Computed values

Task: estimate the PBEsol result for RuTiBa₂O₆ (space group Pmm2, orthorhombic).
Answer: mean atomic volume 13 Å³/atom

Q: What does r2SCAN give for Pb2CuTeO6 (space group I4/m) (-1% biaxial strain in the (001) plane)?
A: The mean atomic volume is 13 Å³/atom.

Q: What does SevenNet-0 (machine-learned potential) give for ZnCuO₂ (space group P3m1, trigonal)?
A: The mean atomic volume is 12 Å³/atom.

Task: estimate the PBE result for ordered AgGa₀.₅Al₀.₅S₂ (space group Ama2, orthorhombic).
Answer: mean atomic volume 22 Å³/atom

Q: What does BLYP give for PtCdGa4Bi4 (space group C222) (at 4.5 GPa)?
A: The mean atomic volume is 27 Å³/atom.

Q: What does PBEsol give for 14H-SiC (space group P3m1)?
A: The mean atomic volume is 10 Å³/atom.
In the lab, it shows a volume of 10.35 Å³/atom (diffraction).

Task: estimate the LDA result for 2H-WSe2 (space group P63/mmc) (at 2 GPa).
Answer: mean atomic volume 19 Å³/atom
Experiment gives WSe2 (P63/mmc) at ambient pressure a volume of 20.26 Å³/atom (diffraction).

Task: estimate the PBE result for InGaN2 (space group P-4m2) (-2% uniaxial strain along [100]).
Answer: mean atomic volume 14 Å³/atom